First-principles data

Q: What does DFT (LDA) give for PbSnSSe (Pmm2) (-1.5% equibiaxial strain in (001))?
A: The frequency of the lowest Γ-point optical mode (negative values denote imaginary frequencies) is 47.96 cm⁻¹.

Q: What does DFT-r2SCAN give for SnHfSi2O8 (Imm2)?
A: The lattice parameter a is 6.345 angstrom, the cell length b is 6.409 angstrom, the lattice parameter c is 5.933 angstrom, the D_calc is 6.627 g/cm3 and the average nearest-neighbor distance is 1.806 angstrom.

Task: estimate the HSE03 result for Ag3CuI4 (P-43m).
Answer: theoretical VBM–CBM gap 2.22 eV

Q: What does DFT-PBEsol give for MnCoNi6 (P4/mmm) (+1.6% equibiaxial strain in (001))?
A: The near-Fermi-level density of states (DOS, window half-width ≈ 0.2 eV) is 1.204 states/eV per atom, the near-E_F spin polarization is -61.95 %, the largest local magnetic moment (spin contribution) is 3.267 Bohr magnetons, the strain energy is 4.191 meV/atom and the average in-plane stress (σ_xx + σ_yy)/2 (tensile > 0) is 3.917 GPa.

Task: estimate the DFT-PBEsol result for In2VPO8 (Amm2) (under biaxial strain of +3.6% in the (001) plane, other dimensions fixed).
Answer: CBM effective mass 0.55 mₑ

Task: estimate the PET-MAD-S 1.6 (machine-learned potential) result for MoZrN2 (Pnnm).
Answer: average volume per atom 11.2 A^3/atom

Q: What does DFT-PBEsol give for tetragonal YOCl (P4/nmm) (+1.5% equibiaxial strain in (001))?
A: The average volume per atom is 16.5 A^3/atom.
As measured, unstrained YOCl (P4/nmm) has a volume of 16.75 Å³/atom (diffraction).

Q: What does rSCAN give for Sr4SiIBr3 (P-43m)?
A: The directionally averaged hole effective mass (harmonic mean) is 0.502 mₑ.